crystal  symmetry  system  functional  remark  volume [Å³ per atom]  expt.
AgCuAl4  P3m1  -  DFT (r2SCAN)  -  15  -
KSrMgIn  F-43m  -  BEEF-vdW  -  38  -
SrCu2Al3  P6/mmm  -  optB88-vdW  -  18  -
Mg2Cd4Se5Te  P3m1  -  vdW-DF  -  31  -
Al4GaN3O3  Pmm2  -  DFT (LDA)  -  11  -
WMoRu2  P4/mmm  -  PET-OMat-S (machine-learned potential)  -  15  -
Y2Mn3RuSi4  C222  -  MACE-MPA-0 (machine-learned potential)  -  16  -
SrHe2TiF6  Fm-3m  -  DFT (r2SCAN)  -  16  -
Sn3PbSi2  Imm2  -  DFT (LDA)  -  29  -
Mg2ScPd2  C2/m  +1.6% uniaxial strain along [001]  WC  -  17  -
Pb2AlTaO6  Fm-3m  -1% biaxial strain in the (001) plane  SevenNet-l3i5 (machine-learned potential)  -  12  -
CuBTeSe  Cc  -  SevenNet-l3i5 (machine-learned potential)  -  19  -
orthorhombic tridymite (SiO2)  C2221  -  PET-OMAD-S+D3(BJ) (machine-learned potential)  -  14  volume 15.08 Å³/atom (diffraction)
CaScCu2Pb2  P-3m1  +1.5% biaxial strain in the (0001) plane  vdW-DF3-opt2  -  22  -
GaAlSb2  R3m  -  MS0  -  29  -
Mn3Ag3O4  R-3m  -  DFT (PBEsol)  not the ground state  16  -
ordered Ba0.25Ca0.75S  P4/mmm  at 2 GPa  DFT (PBEsol)  -  24  -
Mg6IrPd2  P-3m1  -  PET-OMAD-S (machine-learned potential)  -  17  -
YScOSe2  P4/nmm  -  DFT (PBEsol)  -  20  -
Zr2S  Cmcm  -  PET-MAD-S 1.6 (machine-learned potential)  -  20  -
InBiSe4  P2/c  -  MACE-MPA-0 (machine-learned potential)  -  32  -
ZrHf2CuN  P4/mmm  -  hybrid DFT (HSE06)  -  17  -
NaInAs2O7  C2  -  DFT (PBEsol)  -  13  NaInAs2O7 (C2/c): volume 13.10 Å³/atom (293 K, diffraction)
Na3AgAu2F6  C2/m  -  PET-MAD-S 1.6 (machine-learned potential)  -  15  -